Simulation summary

When CdHg2S3 (P3m1) is calculated with PBEsol (remark: without LO-TO splitting), the maximum zone-center phonon frequency (no LO-TO splitting) is 284 cm-1. We ran r2SCAN on Ta2WMo3 (Amm2) (+6.75% shear strain between [001] and [100]) and found that its calculated band-gap energy is 0.00 eV. We ran r2SCAN on V3Pb (Pm-3n) (in the V3Ge lattice) and found that its mean nearest-neighbour distance is 2.440 angstrom and its mean distance between the lead site and the 12 closest atoms is 2.650 angstrom. We ran PBE+D3(BJ) on BiTe (bismuth monotelluride) (P63/mmc) (initial structure: wurtzite) and found that its D_calc is 6.920 g/cc, its mean nearest-neighbour distance is 3.108 angstrom, its lattice parameter along the a axis is 5.384 angstrom, its c-axis lattice parameter is 6.435 angstrom and its minimum nearest-neighbour distance for Bi is 3.108 angstrom. Experiment gives BiTe (tsumoite, P-3m1) a density of 8.23 g/cm³. When In3TeSeS (Cm) (-1% biaxial strain in the (100) plane) is calculated with PBE+D3(BJ), the CBM effective mass is 0.10 m0. We ran PBEsol on D022 tantalum trialuminide (I4/mmm) and found that its mean atomic volume is 15.6 A^3/atom. As measured, TaAl3 (I4/mmm) has a volume of 15.75 Å³/atom (293 K, diffraction). We ran PBEsol on FeCo2NiB2 (Cm) (-2% biaxial strain in the (010) plane) and found that its mean atomic volume is 8.3 A^3/atom. When CoFe (Pm-3m) (+2% uniaxial strain parallel to [111]) is calculated with LDA, the magnetic moment per atom is 2.15 μB per atom. Measurements on unstrained CoFe (CuZn type, Pm-3m) find a saturation moment per atom of 2.35 μB (0 K, ordered state). When RuCrN2 (P3m1) (on the lattice of RuWN2) is calculated with PBE, the mean nearest-neighbour distance is 1.954 angstrom and the mean distance between the chromium site and the 4 closest atoms is 1.905 angstrom. We ran AM05 on MnFe3 (Cmmm) and found that its DOS near EF (about ±0.2 eV) is 1.069 states/eV per atom, its mean magnitude of the group velocity on the Fermi surface is 2.958 10⁵ m/s, its spin polarisation near the Fermi level is 42.20 % and its maximum atom-resolved spin moment is 2.209 μB. When Ti3VO8 (Cm) is calculated with MACE-MPA-0 (machine-learned potential), the mean atomic volume is 12.2 A^3/atom. When Ta2WCN2 (Amm2) (+3% uniaxial strain parallel to [010]) is calculated with PET-OMAD-S (machine-learned potential), the ΔE vs. the undeformed cell is 12.93 meV/atom and the uniaxial stress (tension positive) is 11.93 GPa. We ran PBEsol on PbSi2C2Sn (P3m1) and found that its ΔHf is 0.45 eV atom⁻¹. When In2AsSb (Cc) is calculated with PET-OMat-S (machine-learned potential), the mean atomic volume is 33.1 A^3/atom. We ran PBE on potarite (PdHg) (P4/mmm) and found that its lattice parameter along the a axis is 3.084 angstrom, its c-axis lattice parameter is 3.814 angstrom, its D_calc is 14.05 g/cc, its mean nearest-neighbour distance is 2.897 angstrom, its shortest Pd–neighbor distance in the first coordination shell is 2.897 angstrom and its longest Pd–neighbour distance in the first coordination sphere is 3.084 angstrom. In the lab, it shows a = 3.03, c = 3.692 Å (diffraction) and a density of 14.88 g/cm³ (potarite, measured on natural mineral). We ran rev-vdW-DF2 on Sn4AsF4Cl (Cm) (under biaxial strain of +2% in the (010) plane) and found that its mean atomic volume is 21.8 A^3/atom. When Na2TiO3 (Immm) is calculated with PBEsol, the shear modulus (VRH average) is 81.55 GPa, the modulus of elasticity (Hill average) is 197.2 GPa, the Poisson's ratio from the Hill-averaged bulk and shear moduli is 0.209, the longitudinal sound speed in the polycrystalline material is 7.726 km s⁻¹ and the isotropic aggregate VS is 4.687 km s⁻¹. When InGaNSb (P3m1) (under biaxial strain of -0.5% in the (0001) plane) is calculated with r2SCAN, the DOS near EF (about ±0.2 eV) is 0.194 states/eV per atom. We ran PBE on TaW (Cmmm) (ε_biax = -3.6% in the (100) plane, all other strains zero) (remark: without LO-TO splitting) and found that its maximum zone-center phonon frequency (no LO-TO splitting) is 226 cm-1. When wurtzite aluminum antimonide (P63mc) is calculated with r2SCAN, the calculated direct band gap is 1.414 eV. Measurements on AlSb (phase not stated) find a smallest direct gap of 2.3 eV (0 K, at zone centre). When SrTi2HfO6 (P4/mmm) is calculated with optB88-vdW (remark: doubtful: it includes the strain energy of another functional's geometry), the ΔHf is -3.21 eV atom⁻¹. When Ti2IrCu (P4/mmm) is calculated with PET-OMat-S (machine-learned potential), the elastic tensor component C44 is 83.67 GPa, the Poisson's ratio from the Hill-averaged bulk and shear moduli is 0.354, the longitudinal sound speed in the polycrystalline material is 4.944 km s⁻¹, the isotropic aggregate VS is 2.353 km s⁻¹ and the Debye temperature from elastic constants is 321.4 K. We ran PBE+D3(BJ) on Zr4C3 (R-3m) (on the lattice of Nb4C3) and found that its mean nearest-neighbour distance is 2.179 angstrom and its mean radius of the first coordination shell around the zirconium site is 2.211 angstrom. When ScBN2 (Cm) is calculated with PW91, the CBM effective mass is 1.04 m0. When CuO2 (copper peroxide) (Fd-3m) is calculated with vdW-DF2 (remark: doubtful), the ΔHf is -0.20 eV atom⁻¹. When RuCuAl2 (P4/mmm) is calculated with PBEsol, the ΔHf is -0.48 eV atom⁻¹. When Mg2AuAg (Fm-3m) (under biaxial strain of -1.5% in the (111) plane) is calculated with LDA (remark: doubtful), the ΔE vs. the undeformed cell is 4.990 meV/atom. When NiCu3 (I4/mmm) is calculated with LDA, the DOS near EF (about ±0.2 eV) is 0.425 states/eV per atom and the mean magnitude of the group velocity on the Fermi surface is 6.005 10⁵ m/s. When LaRu2Cd2B (P4/mmm) (under biaxial strain of +4.5% in the (001) plane) is calculated with optB88-vdW, the mean atomic volume is 19.9 A^3/atom. When Ruddlesden-Popper strontium orthostannate (I4/mmm) is calculated with rigid-ion Morse (force field) (remark: without LO-TO splitting), the maximum zone-center phonon frequency (no LO-TO splitting) is 752 cm-1. When forsterite (Mg2SiO4) (Pnma) (-1.6% uniaxial strain along [100]) is calculated with PBEsol, the mh* (harmonic average over directions) is 2.043 m0, the ΔE vs. the undeformed cell is 1.538 meV/atom and the uniaxial stress (tension positive) is -2.734 GPa. We ran PET-MAD-S 1.6 (machine-learned potential) on HfNb2MoN4 (Cm) (+1.5% uniaxial strain parallel to [001]) and found that its mean atomic volume is 10.8 A^3/atom.